Computed values

- cadmium tin oxide (CdSnO2) [#129]: rev-vdW-DF2 lattice constant a 4.174 Å, lattice constant c 8.217 Å, density 6.103 g/cm³, mean distance to the nearest neighbour 2.266 Å
- In2ClI [#38], +2.4% biaxial strain in the (001) plane: rVV10 lattice constant a 4.855 Å, lattice constant b 4.802 Å, lattice constant c 12.24 Å, density 4.562 g/cm³, mean distance to the nearest neighbour 3.028 Å, shortest distance from In to its first shell of neighbours 2.831 Å
- ZrTi3O8 [C222], +3% biaxial strain in the (010) plane: DFT-PBE lattice constant a 5.606 Å, lattice constant b 9.649 Å, lattice constant c 5.615 Å, density 3.967 g/cm³, mean distance to the nearest neighbour 1.993 Å, shortest distance from Zr to its first shell of neighbours 2.100 Å
- Sn3S4Se2, sheet: DFT-PBEsol lattice constant a 3.700 Å, lattice constant b 19.20 Å, mean distance to the nearest neighbour 2.600 Å, height between the outermost atoms 3.110 Å, shortest distance from Se to its first shell of neighbours 2.680 Å, longest distance from Se to its first shell of neighbours 2.695 Å
- Al2B4N5P [#8], -0.8% biaxial strain in the (001) plane: rev-vdW-DF2 lattice constant a 14.08 Å, lattice constant b 2.797 Å, lattice constant c 9.410 Å, density 2.330 g/cm³, mean distance to the nearest neighbour 1.567 Å, shortest distance from P to its first shell of neighbours 1.831 Å
- cubic perovskite cesium lead triiodide: DFT-PBEsol lattice constant a 6.264 Å, density 4.870 g/cm³, mean distance to the nearest neighbour 3.391 Å, shortest distance from I to its first shell of neighbours 3.132 Å, longest distance from I to its first shell of neighbours 3.132 Å; vs experimental value: a = 6.289 Å (cubic perovskite)
- cubic LAO: DFT-PBE lattice constant a 3.812 Å, density 6.410 g/cm³, mean distance to the nearest neighbour 2.064 Å, shortest distance from O to its first shell of neighbours 1.906 Å, longest distance from O to its first shell of neighbours 1.906 Å; vs experimental value: a = 3.816 Å (diffraction); LaAlO3 (perovskite, R-3c): density = 6.532 g/cm³ (from unit-cell volume)
- intermetallic WNbAl10 [#149], -1% uniaxial strain along [0001]: DFT-PBEsol lattice constant a 4.931 Å, lattice constant c 8.843 Å, density 4.873 g/cm³, mean distance to the nearest neighbour 2.742 Å, shortest distance from W to its first shell of neighbours 2.730 Å, longest distance from W to its first shell of neighbours 2.847 Å
- Ga2AlP3 [I-4m2]: DFT-PBE lattice constant a 3.895 Å, lattice constant c 16.50 Å, density 3.442 g/cm³, mean distance to the nearest neighbour 2.382 Å, shortest distance from Ga to its first shell of neighbours 2.384 Å, longest distance from Ga to its first shell of neighbours 2.388 Å
- Bi2Se3 (bismuth(III) selenide), sheet: DFT-PBE lattice constant a 4.179 Å, mean distance to the nearest neighbour 2.922 Å, height between the outermost atoms 7.040 Å, shortest distance from Se to its first shell of neighbours 2.876 Å, longest distance from Se to its first shell of neighbours 3.105 Å
- lanthanum titanium manganese sulfide (La2TiMnS6) [#225]: DFT-PBEsol lattice constant a 9.191 Å, density 4.902 g/cm³, mean distance to the nearest neighbour 2.466 Å
- Na6CS [#47], at 1.5 GPa: DFT-PBEsol lattice constant a 4.728 Å, lattice constant b 5.096 Å, lattice constant c 8.175 Å, density 1.535 g/cm³, mean distance to the nearest neighbour 2.530 Å, shortest distance from Na to its first shell of neighbours 2.473 Å
- CaMnGe2O6 [C2/c]: PBE+U lattice constant a 10.40 Å, lattice constant b 9.272 Å, lattice constant c 5.524 Å, β of the conventional cell 104.0 °; vs experimental value: a = 10.279, b = 9.176, c = 5.471 Å (clinopyroxene, monoclinic C2/c, on the paper's own axes)
- Ta3WC4 [R-3m], at 20 GPa: DFT-PBEsol lattice constant a 3.071 Å, lattice constant c 30.05 Å, density 15.73 g/cm³, mean distance to the nearest neighbour 2.164 Å, shortest distance from C to its first shell of neighbours 2.149 Å, longest distance from C to its first shell of neighbours 2.181 Å
- hafnium zirconium titanium nitride (HfZr2Ti3N6) [#8]: DFT (r2SCAN) lattice constant a 16.15 Å, lattice constant b 3.126 Å, lattice constant c 5.429 Å, density 7.572 g/cm³, mean distance to the nearest neighbour 2.172 Å, β of the conventional cell 109.6 °
- intermetallic LaCu2 [#191], at 4.5 GPa: DFT-PBEsol lattice constant a 4.225 Å, lattice constant c 3.610 Å, density 7.912 g/cm³, mean distance to the nearest neighbour 2.638 Å, shortest distance from Cu to its first shell of neighbours 2.440 Å, longest distance from Cu to its first shell of neighbours 2.440 Å; vs experimental value: LaCu2 (P6/mmm) at ambient pressure: a = 4.345, c = 3.819 Å (diffraction)
- LiMg2 [P-3m1], +2.25% uniaxial strain along [11-20]: DFT-PBEsol lattice constant a 3.124 Å, lattice constant c 15.12 Å, density 1.416 g/cm³, mean distance to the nearest neighbour 3.061 Å, shortest distance from Li to its first shell of neighbours 3.029 Å, longest distance from Li to its first shell of neighbours 3.219 Å
- indium gallium aluminum arsenide (InGaAlAs3) [#8]: DFT-PBEsol lattice constant a 13.62 Å, lattice constant b 4.110 Å, lattice constant c 5.815 Å, density 4.922 g/cm³, mean distance to the nearest neighbour 2.484 Å
- yttrium titanium germanide (YTiGe) [#129], -2.4% biaxial strain in the (001) plane: DFT-PBEsol lattice constant a 3.915 Å, lattice constant c 7.709 Å, density 5.886 g/cm³, mean distance to the nearest neighbour 2.768 Å, shortest distance from Ge to its first shell of neighbours 2.714 Å, longest distance from Ge to its first shell of neighbours 3.168 Å; vs experimental value: unstrained YTiGe (P4/nmm): a = 4.034, c = 7.6 Å (powder X-ray diffraction)
- LuAlO3 [R3c], -0.8% biaxial strain in the (0001) plane: DFT-PBEsol lattice constant a 5.177 Å, lattice constant c 12.83 Å, density 8.359 g/cm³, mean distance to the nearest neighbour 1.930 Å, shortest distance from Lu to its first shell of neighbours 2.177 Å, strain normal to the (0001) plane 0.686 %; vs experimental value: unstrained LuAlO3 (perovskite, Pnma): density = 8.3 g/cm³ (single crystal, Ce-activated)
- intermetallic Fe2Co3Ag3 [#99], +0.75% uniaxial strain along [001]: DFT-PBEsol lattice constant a 3.811 Å, lattice constant c 7.265 Å, density 9.634 g/cm³, mean distance to the nearest neighbour 2.507 Å, shortest distance from Co to its first shell of neighbours 2.394 Å, longest distance from Co to its first shell of neighbours 2.729 Å
- In2Ga5N7 [I-4m2]: DFT-PBEsol lattice constant a 3.267 Å, lattice constant c 32.66 Å, density 6.444 g/cm³, mean distance to the nearest neighbour 1.984 Å
- titanium tungsten nitride (TiWN2) [#166]: DFT-PBE lattice constant a 3.007 Å, lattice constant c 15.19 Å, density 10.88 g/cm³, mean distance to the nearest neighbour 2.133 Å
- In4P3As [#38], -2% uniaxial strain along [001]: DFT-PBEsol lattice constant a 4.226 Å, lattice constant b 8.451 Å, lattice constant c 11.62 Å, density 5.020 g/cm³, mean distance to the nearest neighbour 2.552 Å, shortest distance from As to its first shell of neighbours 2.598 Å
- Pb5Se3Te2 [C2/m], -1% biaxial strain in the (001) plane: DFT-PBEsol lattice constant a 14.49 Å, lattice constant b 4.369 Å, lattice constant c 10.88 Å, density 8.473 g/cm³, mean distance to the nearest neighbour 3.070 Å, shortest distance from Se to its first shell of neighbours 3.034 Å
- zircon (ZrSiO4): DFT-PBE lattice constant a 6.677 Å, lattice constant c 6.030 Å, density 4.529 g/cm³, mean distance to the nearest neighbour 1.725 Å, shortest distance from O to its first shell of neighbours 1.640 Å, longest distance from O to its first shell of neighbours 1.640 Å; vs experimental value: a = 6.607, c = 5.982 Å (zircon), density = 4.7 g/cm³ (zircon, 298 K)
- HfSn2SSe5, sheet, +1% uniaxial strain along a shortest lattice vector: DFT-PBE lattice constant a 3.845 Å, lattice constant b 19.87 Å, mean distance to the nearest neighbour 2.682 Å, height between the outermost atoms 3.213 Å, shortest distance from Sn to its first shell of neighbours 2.625 Å, longest distance from Sn to its first shell of neighbours 2.777 Å
- cesium zinc mercury chloride (Cs4ZnHgCl8) [#6]: DFT (r2SCAN) lattice constant a 7.108 Å, lattice constant b 7.404 Å, lattice constant c 9.997 Å, density 3.647 g/cm³, mean distance to the nearest neighbour 2.696 Å, β of the conventional cell 110.7 °
- MgZnSnO4 [Imma], +1% biaxial strain in the (001) plane: DFT-PBEsol lattice constant a 6.114 Å, lattice constant b 6.301 Å, lattice constant c 8.591 Å, density 5.468 g/cm³, mean distance to the nearest neighbour 2.029 Å, shortest distance from Zn to its first shell of neighbours 2.118 Å
- intermetallic RuRhCo2 [#65], -0.8% biaxial strain in the (001) plane: DFT-PBEsol lattice constant a 5.129 Å, lattice constant b 7.039 Å, lattice constant c 2.590 Å, density 11.43 g/cm³, mean distance to the nearest neighbour 2.533 Å, shortest distance from Co to its first shell of neighbours 2.533 Å
- Mo2SSe3 [#164], +1.6% biaxial strain in the (0001) plane: PBE+D3(BJ) lattice constant a 3.296 Å, lattice constant c 24.99 Å, density 6.509 g/cm³, mean distance to the nearest neighbour 2.497 Å, shortest distance from Mo to its first shell of neighbours 2.425 Å, longest distance from Mo to its first shell of neighbours 2.539 Å
- NiO (nickel(II) oxide) [#166]: DFT-PBE lattice constant a 2.971 Å, lattice constant c 7.227 Å, density 6.735 g/cm³, mean distance to the nearest neighbour 2.096 Å; vs experimental value: a = 4.18 Å (NaCl type, rhombohedrally distorted), density = 6.853 g/cm³ (trigonal, 300 K, X-ray density)